DFT results

HSE06 run on CuAlGe2Si4As4 (C222) finished: E_form = -0.1 eV/atom
r2SCAN run on HfSF (P213, #198) finished: E_form = -2.3 eV/atom
a learned potential, harmonic, on a structure that the potential relaxed and DFT didn't run on CoSnNb2O8 (C2/m, #12) finished: lowest Γ-point optical phonon frequency from a machine-learned potential (negative if imaginary) = 71 cm-1, maximum phonon frequency at Γ from a machine-learned interatomic potential (no NAC) = 828 cm-1, phonon ω_min over cell-doubling q (ML potential, < 0 if imaginary) = 52 cm-1, MLIP minimum phonon frequency ω_min (negative if imaginary, otherwise 0) = 0 cm-1, MLIP maximum phonon frequency = 852 cm-1, mean phonon frequency ⟨ω⟩ (MLIP) = 379 cm-1
r2SCAN run on TaCuSi (I4/mmm), (114) surface finished: surface energy γ = 2.1 J/m²
r2SCAN run on K2LiAsO4 (P21, #4) finished: E_form = -1.9 eV/atom
r2SCAN run on Ta5Pd3Se (P4/nmm, #129) finished: E_form = -0.4 eV/atom
PBEsol run on Ca3V2O8 (P21/c) finished: mean atomic volume = 17 Å³/atom
r2SCAN run on YPaO4 (I41/amd, #141), temperature: 300 finished: largest eigenvalue of κ_lat (r2SCAN, phonon BTE, T = 300 K) = 9.63 W m-1 K-1, isotropic average of the lattice thermal conductivity tensor at 300 K without isotopic disorder (phonon Boltzmann equation, r2SCAN meta-GGA) = 9.33 W m-1 K-1, r2SCAN BTE 4ph share of heat-carrying phonon scattering at T = 300 K = 3.3 %, mean free path above which phonons carry half of the heat at 300 K (Boltzmann transport, r²SCAN) = 22.8 nm, aa component of the lattice thermal conductivity tensor at 300 K (BTE with r2SCAN force constants) = 9.17 W m-1 K-1, r2SCAN lattice thermal conductivity κ_L in the b direction at 300 K from the phonon Boltzmann equation = 9.17 W m-1 K-1
HSE06 run on Mg3Cd5Se16 (R-3, #148) finished: calculated minimum vertical gap between the valence and conduction bands = 2.13 eV
r2SCAN+rVV10 run on LiSnB6 (Cmce, #64) finished: K_0 = 139 GPa
r2SCAN run on chalcopyrite ZnSnN2 finished: mean atomic volume = 13 Å³/atom
Boltzmann equation in the hybrid HSE06 run on K2Na2BeP2 (C2/m), temperature: 300 finished: average lattice thermal conductivity at 300 K from the Boltzmann transport equation (HSE06) = 1.79 W m-1 K-1, lattice contribution to the thermal conductivity at 300 K, minimized over direction (Boltzmann equation, HSE06 hybrid functional) = 1.47 W m-1 K-1, lattice thermal conductivity anisotropy ratio κ_max/κ_min at 300 K (BTE, HSE06) = 1.41, avg. phonon linewidth/frequency (300 K, BTE, HSE06) = 3.90 %, relative coherence contribution to the lattice thermal conductivity at 300 K (BTE, HSE06) = 10.00 %
r2SCAN with spin-orbit coupling run on beta-HgS (F-43m) finished: E_inv (r2SCAN, negative for inverted bands) = -0.27 eV
r2SCANh run on Ca7(CN2)3F8 (P21/m, #11) finished: static dielectric constant κ = 8
Boltzmann equation in the hybrid HSE06 run on Cs3AlBi2 (C2/m, #12), temperature: 300 (remark: relaxed again to an a axis 13% longer than its try's) finished: average lattice thermal conductivity at 300 K from the Boltzmann transport equation (HSE06) = 0.19 W m-1 K-1, lattice contribution to the thermal conductivity at 300 K, minimized over direction (Boltzmann equation, HSE06 hybrid functional) = 0.13 W m-1 K-1, lattice thermal conductivity anisotropy ratio κ_max/κ_min at 300 K (BTE, HSE06) = 1.79, avg. phonon linewidth/frequency (300 K, BTE, HSE06) = 6.11 %, relative coherence contribution to the lattice thermal conductivity at 300 K (BTE, HSE06) = 31.60 %
r2SCAN+rVV10 run on PaNb3O10 (P6/mmm) finished: D_calc = 5.97 g cm⁻³, signed distance to the hull of all other phases (positive above) = 108 meV per atom, cohesive energy = 7.04 eV/atom
r2SCAN+rVV10 run on CF4 (I-43m, #217), (310)-oriented surface finished: surface energy γ = 0.1 J/m²
r2SCAN+rVV10 run on Cd6Sn5As12 (I-43m, #217) finished: E_form = 0.0 eV/atom
r2SCAN+U run on BiCu2O4 (C2/c, #15) finished: maximum local moment m_max = 0.63 μ_B, magnetisation μ_0M = 0.00 T, min(E_non-FM) − E_FM = -11.2 meV per magnetic atom
HSE06 run on NaAgZn4Sc2O8 (P63/mmc, #194) finished: calculated band gap = 2.6 eV
r2SCAN run on Sc4AlB6 (Cmmm) finished: mean atomic volume = 12 Å³/atom
r2SCAN+rVV10 run on AgI (F-43m, #216) finished: mean atomic volume = 35 Å³/atom [experiment: volume 34.31 Å³/atom (diffraction)]
HSE06 run on Zn3In8Sn3N14 (P21, #4) finished: calculated band gap = 1.0 eV
G0W0 from r2SCAN run on BaPdP2O7 (C2/m, #12) finished: calculated direct–fundamental quasiparticle gap difference (G₀W₀, electron–hole interaction neglected) = 0.04 eV